r2SCAN predicts that hexagonal Cu₃V₂Sb₄ (P6₃/mmc, no. 194) has a mean atomic volume of 18 Å³ per atom.
PBEsol predicts that monoclinic Zn₂SO (Cm, no. 8) has a min. Zn–1NN distance of 1.960 Å and a distance from zinc to the furthest atom in its first coordination sphere of 2.024 Å.
PBEsol gives cubic CaTaO₃ (Pm-3m, no. 221) a bulk elastic modulus of 203 GPa.
revPBE gives trigonal YScGaN₃ (P3m1, no. 156) an effective mass of electrons of 0.38 m0.
WC gives ZrSiO4 (I41/amd) a directionally averaged hole effective mass (harmonic mean) of 2.268 m0.
rSCAN gives monoclinic PdNiSi₂ (P2₁/m, no. 11) ((001) biaxial strain, ε = -0.75%) a computed E_g of 0.0 eV.
PBEsol gives cubic Mg₂CuCd (Fm-3m, no. 225) (in the unit cell of Mg₂AuCd) a C44 of 42.70 GPa and a Poisson's ratio (Hill) of 0.328.
r2SCAN+D4 gives cubic perovskite KZnF3 (Pm-3m) a mean atomic volume of 13 Å³ per atom. Experimentally, it has a volume of 13.29 Å³/atom (diffraction).